First-principles data

Task: estimate the DFT (PBEsol) result for a Cl-for-B substitution in hexagonal TbRh₃B₂ [P6/mmm, No. 191] (1 in every 12 substituted).
Answer: DOS near E_F (about ±0.4 eV) 1.337 states/eV per atom, spin polarization near E_F -70.14 %, M_tot per cell 35.89 μ_B and largest atomic spin magnetic moment 5.901 μ_B

Task: estimate the DFT (r2SCAN) result for a Li-for-Ga substitution in hexagonal BaZnGa [P6̄m2, No. 187] (1 in every 8 substituted).
Answer: DOS near E_F (about ±0.4 eV) 0.761 states/eV per atom

Q: What does r²SCAN+rVV10 give for cubic ordered Cr₃Sn₀.₅Si₀.₅ [Pm3̄, No. 200]?
A: The DOS near E_F (about ±0.4 eV) is 0.773 states/eV per atom and the mixing energy relative to Cr₃Si and Cr₃Sn in the Pm3̄n structure is 33.34 meV/atom.

Task: estimate the optB88-vdW result for tetragonal ZrTi₂NbN₄ [P4mm, No. 99].
Answer: DOS near E_F (about ±0.4 eV) 0.438 states/eV per atom

Task: estimate the DFT (PBEsol) result for rhombohedral Sc₄RuRh₂Sn [R3̄m, No. 166].
Answer: DOS near E_F (about ±0.4 eV) 0.503 states/eV per atom

Task: estimate the DFT (LDA) result for orthorhombic Ba₃In₂Sn₃ [Cmcm, No. 63].
Answer: DOS near E_F (about ±0.4 eV) 0.446 states/eV per atom

Task: estimate the HSEsol result for an Al-for-Pt substitution (next to 6 Pt and 6 Rh) in monoclinic Rh₅Pt₇ [C2/m, No. 12] (1 in every 21 substituted).
Answer: DOS near E_F (about ±0.4 eV) 0.961 states/eV per atom

Q: What does r²SCAN+D3(BJ) give for a neutral Zr monovacancy in tetragonal ZrVRh₆ [P4/mmm, No. 123] (simulation box of 32 atoms)?
A: The DOS near E_F (about ±0.4 eV) is 0.852 states/eV per atom.

Q: What does MS0 give for a neutral H interstitial in KMo6S8 [R-3] (30-atom cell)?
A: The DOS near E_F (about ±0.4 eV) is 0.542 states/eV per atom.

Task: estimate the rev-vdW-DF2 result for a neutral P monovacancy in monoclinic CaPt₃P [Pm, No. 6] (simulation box of 30 atoms).
Answer: DOS near E_F (about ±0.4 eV) 0.347 states/eV per atom

Task: estimate the BEEF-vdW result for a neutral Pd-on-Bi antisite (site 3 of 3) in Sr2Pd3AgBi4 [P-4m2] (30-atom cell).
Answer: DOS near E_F (about ±0.4 eV) 0.508 states/eV per atom

Task: estimate the HLE17 result for neutral He in an interstitial position in tetragonal Ag₂Cu [P4/mmm, No. 123] (simulation box of 24 atoms).
Answer: DOS near E_F (about ±0.4 eV) 0.228 states/eV per atom

Q: What does rev-vdW-DF2 give for a neutral W vacancy (site 1 of 2) in TaW2MoSe8 [Cm] (24-atom cell) (remark: doubtful: the average over energy may be far from the value at the Fermi level itself, and can even change the other way)?
A: The DOS near E_F (about ±0.4 eV) is 0.415 states/eV per atom.

Q: What does DFT (PBEsol) give for hexagonal NbAuAl [P6̄m2, No. 187]?
A: The DOS near E_F (about ±0.4 eV) is 0.627 states/eV per atom.

Q: What does hybrid DFT (HSE06) give for orthorhombic YFe₆Ga₆ [Immm, No. 71]?
A: The DOS near E_F (about ±0.4 eV) is 0.335 states/eV per atom, the spin polarization near E_F is -15.27 % and the largest atomic spin magnetic moment is 2.879 μ_B.
In the lab, YFe6Ga6 (alloy, I4/mmm) shows an ordered moment of 1.68 μB (for Fe, 15 K, neutron powder diffraction).

Q: What does hybrid DFT (HSE06) give for a Cd-for-Mg substitution in tetragonal Mg₂TaPd₉ [P4/mmm, No. 123] (1 in every 8 substituted)?
A: The DOS near E_F (about ±0.4 eV) is 0.423 states/eV per atom.

Q: What does DFT (PBEsol) give for a neutral Sn-on-Pt antisite in Hf6PtSn [Pm-3] (32-atom cell)?
A: The DOS near E_F (about ±0.4 eV) is 0.810 states/eV per atom.

Task: estimate the DFT (LDA) result for a Pb-for-Pd substitution (next to 10 Pd and 4 Te) in cubic Pd₁₃Te₃ [Fd3̄m, No. 227] (1 in every 26 substituted).
Answer: DOS near E_F (about ±0.4 eV) 0.589 states/eV per atom

Q: What does hybrid DFT (HSE06) give for a Sn-for-Ge substitution (4-fold site) in monoclinic Ca₂PtGe₂ [C2/m, No. 12] (1 in every 12 substituted)?
A: The DOS near E_F (about ±0.4 eV) is 0.324 states/eV per atom.

Q: What does rMS-RPBEl give for tetragonal V₆MoMn [P4/mmm, No. 123]?
A: The DOS near E_F (about ±0.4 eV) is 1.232 states/eV per atom.

Task: estimate the rVV10 result for Sr2IrPtGa4 [Pm].
Answer: DOS near E_F (about ±0.4 eV) 0.480 states/eV per atom

Q: What does vdW-DF give for a Pt-for-Cu substitution in monoclinic CoAu₂CuSn₄ [P2/m, No. 10] (1 in every 4 substituted)?
A: The DOS near E_F (about ±0.4 eV) is 0.504 states/eV per atom.

Task: estimate the DFT (PBEsol) result for a neutral Sc vacancy in a sheet of ScTe3 (32-atom cell) (remark: doubtful).
Answer: DOS near E_F (about ±0.4 eV) 0.426 states/eV per atom

Q: What does hybrid DFT (HSE06) give for hexagonal La₂Ni₂GeAs [P6̄m2, No. 187]?
A: The DOS near E_F (about ±0.4 eV) is 0.415 states/eV per atom.

Q: What does r²SCAN+rVV10 give for neutral antisite Ca on the Co sublattice in rhombohedral Ca₃CoRhO₆ [R3̄c, No. 167] (simulation box of 44 atoms) (remark: doubtful: the run may have ended in a false, metastable or unconverged electronic or spin state)?
A: The DOS near E_F (about ±0.4 eV) is 0.364 states/eV per atom and the spin polarization near E_F is -70.33 %.

Task: estimate the DFT (PBEsol) result for a Ti-for-Ga substitution in Heusler Co₂MnGa (1 in every 8 substituted).
Answer: DOS near E_F (about ±0.4 eV) 0.648 states/eV per atom, spin polarization near E_F 60.12 %, M_tot per cell 33.15 μ_B and largest atomic spin magnetic moment 2.787 μ_B

Q: What does DFT (LDA) give for a neutral Zn interstitial in Hf2Au8Zn [C2/m] (33-atom cell)?
A: The DOS near E_F (about ±0.4 eV) is 0.349 states/eV per atom.

Q: What does HSE12 give for neutral antisite Ca on the Mg sublattice (14-fold site) in hexagonal CaMg₆Cu₆ [P6/mmm, No. 191] (simulation box of 39 atoms)?
A: The DOS near E_F (about ±0.4 eV) is 0.311 states/eV per atom.

Q: What does DFT (PBEsol) give for a N-for-O substitution (site 1 of 3) in Ruddlesden-Popper Sr₃Fe₂O₇ (1 in every 28 substituted)?
A: The DOS near E_F (about ±0.4 eV) is 0.283 states/eV per atom, the spin polarization near E_F is -24.88 %, the M_tot per cell is 25.23 μ_B and the largest atomic spin magnetic moment is 2.566 μ_B.

Task: estimate the DFT (LDA) result for a neutral Sc monovacancy in tetragonal ScAl₂Si [I4̄m2, No. 119] (simulation box of 36 atoms).
Answer: DOS near E_F (about ±0.4 eV) 0.374 states/eV per atom

Task: estimate the DFT (PBEsol) result for a Ga-for-Sn substitution in trigonal SrSn₂ [P3̄m1, No. 164] (1 in every 18 substituted).
Answer: DOS near E_F (about ±0.4 eV) 0.159 states/eV per atom

Q: What does HSE06+D3(BJ) give for triclinic TaMo₄Se₁₀ [P1, No. 1]?
A: The DOS near E_F (about ±0.4 eV) is 0.269 states/eV per atom.